First-principles data

With r²SCAN, we obtain for Ba₅As₃ (P6₃/mcm) (+1.5% (0001) biaxial strain) an a-axis lattice constant of 9.652 Å, a unit-cell parameter c of 7.621 Å, a theoretical density of 4.923 g/cm3, an average nearest-neighbor distance of 3.373 Å, a shortest As nearest-neighbour distance of 3.316 Å and a longest center-to-vertex distance in the As coordination polyhedron of 3.542 Å.

Calculations on Ta₃Ru₃Pd₂ (Pmmm) with r²SCAN yield an a-axis lattice constant of 3.869 Å, a lattice parameter b of 3.952 Å, a unit-cell parameter c of 8.044 Å, a theoretical density of 14.29 g/cm3, an average nearest-neighbor distance of 2.710 Å and a shortest Ta nearest-neighbour distance of 2.649 Å.

Calculations on Ti₄AlC₂Se (P-6m2) with r²SCAN yield an a-axis lattice constant of 3.164 Å, a unit-cell parameter c of 12.66 Å, a theoretical density of 4.863 g/cm3 and an average nearest-neighbor distance of 2.292 Å.

Calculations on B2Al2NP3 (P3m1) (+1% uniaxial strain along [11-20]) with r²SCAN yield an a-axis lattice constant of 3.318 Å, a unit-cell parameter c of 11.32 Å, a theoretical density of 2.793 g/cm3, an average nearest-neighbor distance of 1.948 Å, a shortest B nearest-neighbour distance of 1.588 Å and a longest center-to-vertex distance in the B coordination polyhedron of 2.029 Å.

With r²SCAN, we obtain for Ca₃Ni₈In (R3m) (external pressure of 20 GPa) an a-axis lattice constant of 4.764 Å, a unit-cell parameter c of 23.46 Å, a theoretical density of 7.611 g/cm3, an average nearest-neighbor distance of 2.500 Å, a shortest Ni nearest-neighbour distance of 2.349 Å and a longest center-to-vertex distance in the Ni coordination polyhedron of 2.416 Å.

With r²SCAN, we obtain for Sr₂Ag₂PSb (P-6m2) (external pressure of 1.5 GPa) an a-axis lattice constant of 4.588 Å, a unit-cell parameter c of 8.339 Å, a theoretical density of 5.940 g/cm3, an average nearest-neighbor distance of 2.868 Å, a shortest P nearest-neighbour distance of 2.649 Å and a longest center-to-vertex distance in the P coordination polyhedron of 2.649 Å.

Measurements on C3H5NS2 (P-1) find a = 5.484, b = 6.5, c = 7.676 Å (single crystal, 150 K, single-crystal diffraction, on the paper's own axes). With r²SCAN+D3(BJ), we obtain for C₃H₅NS₂ (P-1) an a-axis lattice constant of 5.383 Å, a lattice parameter b of 6.410 Å, a unit-cell parameter c of 7.580 Å, a theoretical density of 1.646 g/cm3 and an average nearest-neighbor distance of 1.212 Å.

Calculations on Mg₃Al₂P₄ (C2/c) (external pressure of 1.5 GPa) with HSE06 yield an a-axis lattice constant of 12.09 Å, a lattice parameter b of 8.516 Å, a unit-cell parameter c of 6.746 Å, a theoretical density of 2.398 g/cm3, an average nearest-neighbor distance of 2.421 Å and a shortest Al nearest-neighbour distance of 2.340 Å.

Calculations on Ba3SrSn2O6 (P-3m1) with HSE06 yield an a-axis lattice constant of 6.264 Å, a unit-cell parameter c of 7.073 Å, a theoretical density of 5.755 g/cm3 and an average nearest-neighbor distance of 2.257 Å.

Calculations on Mg₈SeTe₇ (Pmm2) ([010] axis strained uniaxially by +3%) with HSE06 yield an a-axis lattice constant of 4.531 Å, a lattice parameter b of 9.333 Å, a unit-cell parameter c of 12.50 Å, a theoretical density of 3.666 g/cm3, an average nearest-neighbor distance of 2.752 Å and a shortest Se nearest-neighbour distance of 2.629 Å.

With PBEsol, we obtain for Gd2Ni8SiGe (Immm) an a-axis lattice constant of 5.001 Å, a lattice parameter b of 7.874 Å, a unit-cell parameter c of 8.184 Å, a theoretical density of 9.117 g/cm3 and an average nearest-neighbor distance of 2.431 Å.

Calculations on Rh₄Cu₃Ag₂ (Imm2) with PBEsol yield an a-axis lattice constant of 3.820 Å, a lattice parameter b of 8.044 Å, a unit-cell parameter c of 7.944 Å, a theoretical density of 11.13 g/cm3 and an average nearest-neighbor distance of 2.591 Å.